Simulation summary

| formula | symmetry | system | experiment | theory | remark | result |
|---|---|---|---|---|---|---|
| (321) Ir4K3Ge4 surface | I-43m, no. 217 | - | - | r²SCAN+rVV10 | - | specific surface energy 1.02 J m⁻² |
| Rh2CsB2 | I4/mmm, no. 139 | - | - | r²SCAN+rVV10 | - | total magnetic moment per atom 0.00 μB/atom |
| PdNiF4 | Cmmm, no. 65 | - | - | r²SCAN, with faces that a learned potential relaxed and DFT didn't | - | 5 nm particle formation energy from slabs optimized with a machine learning potential rather than DFT -1.742 eV/atom |
| ScTlS2 | R-3m, no. 166 | - | ScTlS2 (P63/mmc): band gap = 1.51 eV (optical) | HSE06 | - | theoretical energy band gap 1.28 eV |
| NiScY | Pnma, no. 62 | - | - | r2SCAN | - | atomic volume 21.1 Å³ per atom |
| sanmartinite (zinc tungsten oxide) | - | - | density = 7.8 g/cm³ (experimental density) | r²SCAN+D4 | - | density 7.98 g/cm^3; E_compound − E_competing phases -62 meV per atom |
| SrRb2Cl4 | I-42d, no. 122 | - | - | r2SCAN | - | density 3.18 g/cm^3; E_compound − E_competing phases 33 meV per atom; cohesive energy E_c 3.69 eV/atom |
| Ga2NiSc | Cmcm, no. 63 | - | - | r2SCAN | - | total magnetic moment per atom 0.00 μB/atom |
| Hg knocked out of GaAs at −2.5% strain | - | - | - | PBEsol | - | pair relaxation volume -10.6 Å^3 |
| (110) sulvanite-type copper tantalum selenide surface | - | - | - | r²SCAN+rVV10 | - | ionisation potential from a semi-local functional 4.84 eV; CBM depth below vacuum (semi-local functional) 3.10 eV |
| H2N–Si–O–Si(O)–OH dimers at +0.5% strain | - | - | - | VASP (PBE, initial state) | - | Si 2p CLS (left atom) 0.51 eV; Si(2p) core-electron binding energy shift at the right atom 0.87 eV |
| Al2YLaO6 | P2_1/m, no. 11 | - | - | G0W0@r²SCAN | - | theoretical difference between the direct and fundamental G0W0 band gaps without excitonic effects 0.07 eV |
| Br/CN/OH-terminated Si(111) (1:1:1) | - | - | - | VASP (PBE) | counted from the hydrogen-terminated face | additional surface stress -0.0842 N/m |
| PdAcAs | P6_3/mmc, no. 194 | - | - | r2SCAN | - | total magnetic moment per atom 0.00 μB/atom |
| solid solution of 1 mol% CdTe in ZnTe, As-doped at a level of 10^17.5 cm⁻³, after growth at 950 °C with anion share 0.5 | - | - | - | Our DFT code (r²SCAN) | - | log₁₀ of the hole density in cm⁻³ 18.45; supersaturation (μ − μ_sat) -1.04 eV |
| C impurity in Al20Ga22In6N48 | - | - | - | HSE (32% exact exchange) | - | E − E(unstrained binaries) 65 meV per cation |
| Hf2LiNaGe2 | P-4m2, no. 115 | - | - | PBE | - | density 7.75 g/cm^3; E_compound − E_competing phases 156 meV per atom; cohesive energy E_c 4.18 eV/atom; density of states at the Fermi energy 0.41 per eV per atom |
| LuBN2 | R-3m | - | - | r²SCAN+rVV10 | - | formation energy from the elements -1.62 eV/atom |
| ZnTe with 10% CdTe, doped with 10^18.2 cm⁻³ As, grown at 800 °C with anion share 0.4 | - | - | - | HSE (33% exact exchange) defect energies in mass action | in holes, at the solubility limit | log10 of the doping limit in cm⁻³ 19.06 |
| zinc-doped GaP with a dopant concentration of 10^17 cm⁻³, annealed at 475 °C after growth at 500 °C, an anion share of 0.7 and a hydrogen partial pressure of 10^−1 bar | - | - | - | Our DFT code (r²SCAN) | an upper limit | common logarithm of the compensating charge per cubic centimetre 12 |
| Si: silicon with 3 As added and 4 Si removed, in charge state +1, structure 8278bc | - | - | - | Our DFT code (PBEsol) | - | energy change from the start -0.48 eV |
| SrLaAsSe | P4/mmm | face: (0 0 1) | - | r²SCAN+rVV10, with faces that a learned potential relaxed and DFT didn't | - | 5 nm particle formation energy from slabs optimized with a machine learning potential rather than DFT -1.893 eV/atom |
| BiCa2I | I4_1/amd, no. 141 | - | - | r²SCAN+rVV10 | - | formation energy from the elements -1.37 eV/atom |
| Al2O3: α-Al2O3 with 1 Hf added, and 1 Al and 2 O removed, in charge state +1, structure d0318a | - | - | - | Our DFT code (PBEsol) | - | energy change from the start 0.12 eV |
| Pt(111) surface | - | - | - | RPBE | - | d-band center -2.15 eV; lowest exchange energy E_ex with the second layer 0.00 eV |
| GdSI | Pmmn, no. 59 | - | - | the free ion's multiplets | - | free-ion μ_eff of the f ion at 300 K 7.9 μ_B |
| PrPt4B | P6/mmm | - | - | r2SCAN | - | atomic volume 16.6 Å³ per atom |
| BaZnO2 | P3121 | - | - | r²SCAN+rVV10 | - | formation energy from the elements -2.31 eV/atom |
| aluminum-doped 4H-SiC with a doping concentration of 10^19.3 cm⁻³, annealed at 2050 °C after growth at 2050 °C, an anion share of 1 and a hydrogen pressure of 10^−1 bar | - | - | - | Our DFT code (r²SCAN) | hydrogen from H2 or its compound with the anion, whichever gives it the lower chemical potential | log₁₀ of the hole density in cm⁻³ 18.54; acceptor depth 0.160 eV; supersaturation (μ − μ_sat) -1.11 eV |
| GaReMo2W6 | P4/nmm, no. 129 | - | - | r2SCAN | - | density 16.50 g/cm^3; E_compound − E_competing phases 55 meV per atom; cohesive energy E_c 6.95 eV/atom; density of states at the Fermi energy 0.47 per eV per atom |
| Be2Li4CO2 | P-3m1, no. 164 | - | - | r2SCAN | - | formation energy from the elements -1.30 eV/atom |
| pyrazine-bridged coordination polymer [Mg(SiF6)(C4H4N2)2] strained by +1% | - | - | - | Our DFT code (rVV10) | - | pore-limiting diameter 3.62 Å; CO2 binding energy 48.3 kJ/mol; C2H2 binding energy 54.0 kJ/mol |